| Compound | Space group | Case | Method | Mean atomic volume [Å^3/atom] | observed |
|---|---|---|---|---|---|
| Nb5Ru | No. 123 | - | DFT-HSE06 | 17.0 | - |
| BaCuGe3 | I4mm | - | DFT-PBEsol | 20.5 | - |
| Rb2TaCl6 | No. 225 | - | MACE-MPA-0 (machine-learned potential) | 30.4 | - |
| Zr2ZnN | No. 63 | - | PET-OMat-S (machine-learned potential) | 15.7 | - |
| Cu2PbTe3 | Imm2 | - | DFT-r2SCAN | 29.8 | - |
| La2NbAsO8 | No. 119 | - | AM05 | 15.7 | - |
| Sr2Ta2O7 | C2/m | - | MACE-MPA-0 (machine-learned potential) | 18.3 | Sr2Ta2O7 (Cmc21): volume 13.84 Å³/atom (diffraction) |
| NiAs-type scandium monotelluride | - | - | HISS | 25.4 | - |
| 4H-copper | No. 194 | - | LDA+SOC | 10.9 | Cu (Fm-3m): volume 11.50 Å³/atom (diffraction) |
| Ag2ZnSiS4 | Pc | -3% uniaxial strain along [001] | HISS | 20.7 | - |
| TiIrGeSi | P4mm | - | DFT-r2SCAN | 14.4 | - |
| CdZn3S2Te2 | R3m | - | Stillinger-Weber (force field) | 25.0 | - |
| ZrGa2 | No. 63 | - | DFT-HSE06 | 18.4 | ZrGa2 (Cmmm): volume 17.69 Å³/atom (diffraction) |
| Sc2Se2O6ClF | Pm | - | DFT-r2SCAN | 16.7 | - |
| In2GaN3 | P-3m1 | - | GFN1-xTB (tight binding) | 13.1 | - |
| TiNiSi2 | P4/nmm | - | PET-OMat-S (machine-learned potential) | 13.4 | - |
| Zr6Al2P | No. 189 | - | DFT-r2SCAN | 20.5 | - |
| ordered Rb0.5K1.5N2F | No. 8 | P = 5 GPa | DFT-HSE06 | 17.0 | - |
| Sr6ZrO8 | No. 225 | P = 6 GPa | DFT-PBEsol | 16.2 | - |
| SnSi8C | No. 160 | - | DFT-r2SCAN | 19.4 | - |
| ordered Sr0.75Ca0.25Ag2 | No. 8 | - | DFT-PBEsol | 24.0 | - |
| MgCd2BeTe4 | No. 6 | - | DFT-r2SCAN | 31.5 | - |
| CaGe4O9 | C2 | +1% biaxial strain in the (010) plane | rigid-ion Morse (force field) | 12.9 | - |
| Ir4Ga3Ge | No. 123 | - | DFT-PBEsol | 13.9 | - |
| InClBr2 | No. 8 | - | HSE06+D3 | 31.0 | - |
| PtNi3 | No. 166 | - | vdW-DF2 | 13.6 | - |
| NiBi2 | No. 12 | P = 1 GPa | HSEsol | 22.3 | - |
| Mg4NbO5 | No. 87 | - | MACE-MPA-0 (machine-learned potential) | 10.3 | - |
| NbZrTi2N4 | Pmm2 | - | SevenNet-l3i5 (machine-learned potential) | 10.5 | - |
| Zr4Ta4AgAu3 | No. 107 | - | PET-OMAD-S (machine-learned potential) | 18.6 | - |
| HfIrGe | No. 187 | - | MACE-MPA-0 (machine-learned potential) | 16.7 | - |
| Cu3Au-type Ni3Sn | - | - | r2SCAN+rVV10 | 12.4 | volume 13.03 Å³/atom (diffraction) |